First-principles data

When vanadium-site manganese (Mn_V) in paramontroseite vanadium(IV) oxide (1-in-8 replacement) is calculated with DFT-PBEsol, the a-axis length is 9.235 Å, the b-axis lattice constant is 2.823 Å, the c lattice constant is 4.804 Å, the average distance from the dopant site to its 6 nearest neighbors is 1.918 Å and the volume change per atom is 0.215 %.
When Hf6CoZn2 (P-62m) is calculated with DFT-r2SCAN, the a-axis length is 7.769 Å and the c lattice constant is 3.249 Å.
When silicon-site gallium (GaSi) in wurtz-stannite Cu2FeSiS4 (1-in-4 replacement) is calculated with DFT-r2SCAN, the a-axis length is 7.402 Å, the b-axis lattice constant is 6.375 Å, the c lattice constant is 6.118 Å, the average distance from the dopant site to its 4 nearest neighbors is 2.276 Å and the volume change per atom is 0.886 %.
When PdZrF6 (R-3) is calculated with DFT-PBEsol, the a-axis length is 5.795 Å and the c lattice constant is 14.37 Å.
We ran DFT-PBEsol on a thin (110)-oriented layer of MnFe2Ge (≈8-Å-thick layer) and found that its a-axis length is 3.974 Å, its b-axis lattice constant is 5.621 Å, its average nearest-neighbor distance is 2.408 Å and its thickness d from the bottommost to the topmost atom is 6.564 Å.
We ran DFT-r2SCAN on Ca4Se3 (R-3m) and found that its a-axis length is 4.159 Å, its c lattice constant is 40.82 Å, its calculated density is 3.236 g cm⁻³, its average nearest-neighbor distance is 2.956 Å and its min. internuclear distance is 2.954 Å.
We ran DFT-r2SCAN on TiVGe (P4/nmm) and found that its a-axis length is 3.572 Å, its c lattice constant is 7.034 Å, its calculated density is 6.343 g cm⁻³, its average nearest-neighbor distance is 2.573 Å and its min. internuclear distance is 2.526 Å.
We ran DFT-r2SCAN on cobalt-site manganese (MnCo) in Sc2RuCo (P4/mmm) (1-in-8 replacement) and found that its a-axis length is 3.200 Å, its c lattice constant is 6.286 Å, its average distance from the dopant site to its 8 nearest neighbors is 2.820 Å and its volume change per atom is 3.060 %.
We ran DFT-r2SCAN on arsenic-site sulfur (SAs) in KLi2As (R-3m) (1-in-16 replacement) and found that its a-axis length is 4.410 Å, its c lattice constant is 16.97 Å, its average distance from the dopant site to its 6 nearest neighbors is 2.549 Å and its volume change per atom is 0.661 %.
When Sb substituting for Po (site 1 of 3) in Tl2Po (P3) (16.7% Sb) is calculated with r²SCAN+rVV10, the a-axis length is 8.588 Å, the c lattice constant is 4.777 Å, the average distance from the dopant site to its 9 nearest neighbors is 3.335 Å and the volume change per atom is -3.850 %.
When silicon-site zinc (ZnSi) in silicon(IV) oxide (P6322) (1-in-12 replacement) is calculated with DFT-HSE06, the a-axis length is 5.060 Å, the c lattice constant is 8.755 Å, the average distance from the dopant site to its 4 nearest neighbors is 1.913 Å and the volume change per atom is 1.592 %.
We ran DFT-r2SCAN on InGaSb2 (Pm) and found that its a-axis length is 7.787 Å, its b-axis lattice constant is 4.484 Å and its c lattice constant is 11.01 Å.
We ran DFT-HSE06 on Sr2CrN3 (P-1) and found that its a-axis length is 5.722 Å, its b-axis lattice constant is 5.937 Å, its c lattice constant is 6.624 Å, its calculated density is 4.825 g cm⁻³, its average nearest-neighbor distance is 2.029 Å and its min. internuclear distance is 1.681 Å. Measurements on it find a = 5.718, b = 5.954, c = 6.659 Å (single crystal, 173 K, single-crystal X-ray diffraction, on the paper's own axes).
When germanium-site arsenic (AsGe) (site 9 of 11) in SnGe11 (P1) (1-in-33 replacement) is calculated with DFT-r2SCAN, the a-axis length is 4.079 Å, the b-axis lattice constant is 8.163 Å, the c lattice constant is 9.117 Å, the average distance from the dopant site to its 4 nearest neighbors is 2.547 Å and the volume change per atom is 0.843 %.
When trigonal potassium hexahydridosilicate is calculated with DFT-r2SCAN, the a-axis length is 5.336 Å and the c lattice constant is 4.472 Å.
We ran DFT-HSE06 on zinc-site palladium (PdZn) in ilmenite-type zinc metatitanate (1-in-8 replacement) and found that its a-axis length is 5.081 Å, its c lattice constant is 14.00 Å, its average distance from the dopant site to its 6 nearest neighbors is 2.194 Å and its volume change per atom is 1.175 %.
We ran DFT-r2SCAN on oxygen-site hydrogen (HO) (6-fold site) in A-type yttrium sesquioxide (doped with 11.1% hydrogen) and found that its a-axis length is 3.709 Å, its c lattice constant is 5.775 Å, its average distance from the dopant site to its 6 nearest neighbors is 2.656 Å and its volume change per atom is 1.678 %.
When Ca4OCl6 (P63mc) is calculated with DFT-r2SCAN, the a-axis length is 9.055 Å and the c lattice constant is 6.850 Å. Measurements on it find a = 9.033 Å (single crystal, 173 K, single-crystal X-ray diffraction).
When IrAl2 (P-62m) is calculated with DFT-r2SCAN, the a-axis length is 7.104 Å, the c lattice constant is 2.973 Å, the calculated density is 9.440 g cm⁻³, the average nearest-neighbor distance is 2.570 Å and the min. internuclear distance is 2.512 Å.
We ran DFT-r2SCAN on Ni2CuGe4 (R-3m) and found that its a-axis length is 3.828 Å, its c lattice constant is 24.41 Å, its calculated density is 7.578 g cm⁻³, its average nearest-neighbor distance is 2.404 Å and its min. internuclear distance is 2.370 Å.
When platinum-site gold (AuPt) (next to 4 Mn, 6 Ni and 2 Pt) in MnFePt2Ni4 (Pmm2) (1-in-8 replacement) is calculated with DFT-r2SCAN, the a-axis length is 3.664 Å, the b-axis lattice constant is 3.724 Å, the c lattice constant is 7.306 Å, the average distance from the dopant site to its 12 nearest neighbors is 2.680 Å and the volume change per atom is 0.561 %.
We ran DFT-r2SCAN on In substituting for Sn in Ba2ScSnO6 (Fm-3m) (1 in 4) and found that its a-axis length is 8.338 Å, its average distance from the dopant site to its 6 nearest neighbors is 2.122 Å and its volume change per atom is 0.763 %.
We ran DFT-r2SCAN on Y3Sc2AlPN5 (P1) (distant dopant pair) and found that its a-axis length is 6.745 Å, its b-axis lattice constant is 6.771 Å, its c lattice constant is 7.908 Å and its minimum P–P separation is 4.198 Å.
When antimony-site silicon (SiSb) (site 1 of 2) in B5P2AsSb2 (Imm2) (1-in-10 replacement) is calculated with DFT-r2SCAN, the a-axis length is 3.415 Å, the b-axis lattice constant is 3.412 Å, the c lattice constant is 24.44 Å, the average distance from the dopant site to its 4 nearest neighbors is 2.043 Å and the volume change per atom is -1.495 %.
We ran DFT-r2SCAN on cadmium-site gallium (GaCd) in Ag2CdSiSe3Te (Cm) (1-in-4 replacement) and found that its a-axis length is 8.515 Å, its b-axis lattice constant is 8.318 Å, its c lattice constant is 7.376 Å, its average distance from the dopant site to its 4 nearest neighbors is 2.650 Å and its volume change per atom is -0.318 %.
When indium-site gold (AuIn) (site 2 of 2) in ε-indium(II) selenide (P-6m2) (1-in-16 replacement) is calculated with r²SCAN+rVV10, the a-axis length is 4.055 Å, the c lattice constant is 16.36 Å, the average distance from the dopant site to its 4 nearest neighbors is 2.567 Å and the volume change per atom is -1.092 %.
We ran DFT-r2SCAN on CsSrF3 (R-3c) and found that its a-axis length is 6.746 Å and its c lattice constant is 16.33 Å.
When alpha-P3N5 (C2/c) is calculated with DFT-HSE06, the a-axis length is 8.123 Å, the b-axis lattice constant is 5.864 Å, the c lattice constant is 9.171 Å and the cell angle beta (conventional cell) is 115.7 °.
We ran DFT-r2SCAN on FeCo3Al2 (P4/mmm) and found that its a-axis length is 2.837 Å and its c lattice constant is 8.508 Å.
We ran DFT-r2SCAN on In3GaNAs3 (P1) and found that its a-axis length is 4.049 Å, its b-axis lattice constant is 6.996 Å and its c lattice constant is 7.010 Å.
We ran DFT-PBEsol on MgCoF4 (Cmmm) (under +1% of biaxial strain in the (001) plane ({001} on the underlying tetragonal axes)) and found that its a-axis length is 6.627 Å, its b-axis lattice constant is 6.656 Å and its c lattice constant is 3.096 Å.
We ran DFT-r2SCAN on antimony-site arsenic (AsSb) (11-fold site) in Ti2Ru3Sb2 (R3m) (1-in-14 replacement) and found that its a-axis length is 4.367 Å, its c lattice constant is 21.20 Å, its average distance from the dopant site to its 11 nearest neighbors is 2.834 Å and its volume change per atom is -0.693 %.